cubic cobalt(II,III) sulfide in #227, under biaxial strain of +2.25% in the (001) plane
functional: MACE-MPA-0 (machine-learned potential)
remark: without LO-TO splitting
top zone-centre optical mode: 347 1/cm
measured: Co3S4 (cubic thiospinel, Fd-3m): highest zone-centre phonon 389 cm⁻¹ (film, Raman spectroscopy)

rhombohedral ordered ScGa₀.₅Al₀.₅O₃ in #146
functional: PBE
bulk modulus K: 175 GPa

orthorhombic ordered Ge₀.₃₇₅Si₀.₆₂₅ in #35
functional: optB88-vdW
lowest optical-branch frequency at the BZ center (negative for an imaginary mode): 95.00 1/cm

orthorhombic VMoGe₄ in #26
functional: r2SCAN
electronic density of states near the Fermi level (within about 0.4 eV): 0.434 states/eV per atom

ScSbSeTe₂, free-standing 2D crystal, using the AsSbSeTe₂ cell parameters
functional: PBE
remark: without LO-TO splitting
top zone-centre optical mode: 247 1/cm

rhombohedral Ag₂FeC₂O₆ in #148
functional: r2SCAN
largest on-site spin moment: 3.690 μ_B

hexagonal carborundum in #187
functional: SCAN
remark: doubtful: it includes the strain energy of another functional's geometry
energy difference ΔE with respect to the P3m1 phase: 1440 meV per atom

SrTiO3 in Imma, -0.5% uniaxial strain along [100]
functional: RPBE
strain-induced change in total energy: 0.276 meV per atom
applied uniaxial stress (σ > 0 for tension): -1.416 GPa

W2SSeTe2 in P3m1
functional: PBEsol
remark: doubtful: it includes the strain energy of another functional's geometry
formation energy per atom: -0.30 eV/atom

orthorhombic CsHClF in #46
functional: r²SCAN+D4
computed band-gap energy: 5.91 eV

orthorhombic Ga₂BAs₃ in #44, under biaxial strain of -1% in the (010) plane
functional: PBE
first-shell As bond distance (max.): 2.482 angstrom
relative change in the (010) interplanar spacing: 0.485 %

Co2NiCu2 in R3m
functional: MACE-MPA-0 (machine-learned potential)
bulk modulus K: 169 GPa